compound	symmetry	measured	theory	net magnetization [μB per atom]
orthorhombic Hf2Fe3Si4	Cmce	-	DFT-r2SCAN	0.44
monoclinic TlCuPO4	C2/c	-	DFT-r2SCAN	0.00
monoclinic MnTcO4Br	C2/m	-	r²SCAN+U	0.00
trigonal RaFeOsO6	P312	-	r²SCAN+U	0.00
hexagonal MgFe2Al9	P6/mmm	-	DFT-r2SCAN	0.00
orthorhombic TiW5Cr6	Immm	-	DFT-r2SCAN	0.13
monoclinic Tl3Pu2TiS6	C2/m	-	DFT-r2SCAN	0.92
Ti4VRu3	Pmmm	-	DFT-r2SCAN	0.00
hexagonal YMn6Ge6	P6/mmm	-	DFT-r2SCAN	0.00
tetragonal NpCr2Si2	I4/mmm	-	DFT-r2SCAN	0.71
Fe2Co3Pt3	Pmmm	-	DFT-r2SCAN	1.65
tetragonal LaMnRuSi2	I-4m2	-	DFT-r2SCAN	0.54
C10H18MnN2O8	P21/c	-	r²SCAN+rVV10	0.00
Y2Co12As7	P-6	Y2Co12As7 (P63/m): saturation moment per atom = 0.18 μB (powder, 1.8 K, SQUID magnetometry at 7 T)	DFT-r2SCAN	0.46
orthorhombic Fe6Ni5Cu	Cmmm	-	DFT-r2SCAN	1.72
tetragonal Sc5CoPt4	P4/mmm	-	DFT-r2SCAN	0.00
Sr16Cu8O23	P-1	-	r²SCAN+U	0.00
hexagonal Yb5Sn3	P63/mcm	-	DFT-r2SCAN	0.12
Mo6RuGa	Pm-3	-	DFT-r2SCAN	0.14
double perovskite Ca2MnReO6	-	-	r²SCAN+U	0.40
monoclinic FeTaTe4	C2/m	-	r²SCAN+rVV10	0.00
CsCrGeTe3	P21/m	-	r²SCAN+rVV10	0.50
K2GdCl5	Pnma	-	r²SCAN+rVV10	0.88
rhombohedral Rb2U3PuO12	R-3m	-	DFT-r2SCAN	0.22